1. tetragonal CaLa2Zn2 (P4/mbm, no. 127): r2SCAN mean atomic volume 29.4 Å^3/atom
2. tetragonal Rb2OsOCl5 (I4mm, no. 107): r²SCAN+rVV10 mean atomic volume 25.6 Å^3/atom
3. K2N2SO5 (Pnma): r2SCAN mean atomic volume 14.1 Å^3/atom; vs experiment: volume 14.21 Å³/atom (293 K, diffraction)
4. monoclinic Ag2BiCl5 (C2/c, no. 15): r²SCAN+rVV10 mean atomic volume 25.7 Å^3/atom
5. tetragonal YTi2Al5 (I4/mmm, no. 139): r2SCAN mean atomic volume 17.7 Å^3/atom
6. monoclinic K2CaThO4 (P2/m, no. 10): r2SCAN mean atomic volume 17.3 Å^3/atom
7. orthorhombic K2TiF5 (Pnma, no. 62): r²SCAN+U mean atomic volume 15.2 Å^3/atom
8. tetragonal YMn4Al8 (I4/mmm, no. 139): r2SCAN mean atomic volume 15.5 Å^3/atom
9. triclinic Ru4O3F9 (P1, no. 1): r2SCAN mean atomic volume 12.1 Å^3/atom
10. NbWMo2 (Fm-3m): r2SCAN mean atomic volume 16.2 Å^3/atom
11. tetragonal Mg5In2Sn (I4/mmm, no. 139): r2SCAN mean atomic volume 22.5 Å^3/atom
12. triclinic Na4SnO4 (sodium orthostannate) (P-1, no. 2): r2SCAN mean atomic volume 14.8 Å^3/atom; vs experiment: volume 15.05 Å³/atom (293 K, diffraction)
13. orthorhombic MnSn2Se3 (Pnma, no. 62): r²SCAN+rVV10 mean atomic volume 26.9 Å^3/atom
14. cubic Sr2InRuO6 (Fm-3m, no. 225): r2SCAN mean atomic volume 13.2 Å^3/atom
15. triclinic BaCu(SO4)2 (P-1, no. 2): r2SCAN mean atomic volume 12.8 Å^3/atom
16. tetragonal SrMnRhP2 (I-4m2, no. 119): r2SCAN mean atomic volume 18.5 Å^3/atom
17. monoclinic Sr5YTe6 (C2/m, no. 12): r²SCAN+rVV10 mean atomic volume 35.2 Å^3/atom
18. monoclinic La4Cu3MoO12 (P21/m, no. 11): r2SCAN mean atomic volume 14.9 Å^3/atom; vs experiment: La4Cu3MoO12 (Pm): volume 14.90 Å³/atom (153 K, diffraction)
19. orthorhombic ZrGeSi (Cmcm, no. 63): r2SCAN mean atomic volume 17.5 Å^3/atom
20. tetragonal InGa2Te4 (I-42m, no. 121): r²SCAN+rVV10 mean atomic volume 32.8 Å^3/atom
21. tetragonal TaFe2Ru (P4mm, no. 99): r2SCAN mean atomic volume 13.8 Å^3/atom
22. ScTa4S8 (P63/mmc): r2SCAN mean atomic volume 19.2 Å^3/atom
23. Ba4AgTi3O12 (Im-3m): r2SCAN mean atomic volume 13.1 Å^3/atom
24. monoclinic Na3SbF6 (P21/c, no. 14): r2SCAN mean atomic volume 14.2 Å^3/atom
25. ScHfCu (P4/nmm): r2SCAN mean atomic volume 19.1 Å^3/atom
26. Sr2Au4SnSi3 (P-4m2): r2SCAN mean atomic volume 21.2 Å^3/atom
27. orthorhombic Ni5Zn6 (Immm, no. 71): r2SCAN mean atomic volume 12.3 Å^3/atom
28. monoclinic NaBaMoN3 (C2/c, no. 15): r2SCAN mean atomic volume 15.3 Å^3/atom
29. monoclinic La3Ru2In3 (C2/m, no. 12): r2SCAN mean atomic volume 25.8 Å^3/atom
30. Sc5Zr2 (C2/c): r2SCAN mean atomic volume 24.3 Å^3/atom
31. triclinic C13H11BrO5 (P-1, no. 2): r²SCAN+rVV10 mean atomic volume 9.9 Å^3/atom
32. Hf2N (R-3m): r2SCAN mean atomic volume 15.5 Å^3/atom